COSe (space group R3m, No. 160), +4.5% biaxial strain parallel to (10-10) by SevenNet-l3i5+D3(BJ) (machine-learned potential) → elastic strain energy 2.476 meV/atom, average in-plane stress (σ_xx + σ_yy)/2 (tensile > 0) 0.215 GPa
ErIrSi3 (space group I4mm, No. 107), +1.6% [001] uniaxial strain by r²SCAN → volume 17.1 Å³ per atom
WAlO4 (space group C2/m, No. 12), +2.4% biaxial strain parallel to (001) by HSE → volume 10.1 Å³ per atom [experimental value: unstrained WAlO4 (C2/m): volume = 9.78 Å³/atom (diffraction)]
Cs3SO4H (space group P-43m, No. 215) by MN12-SX → calculated VBM–CBM gap 2.57 eV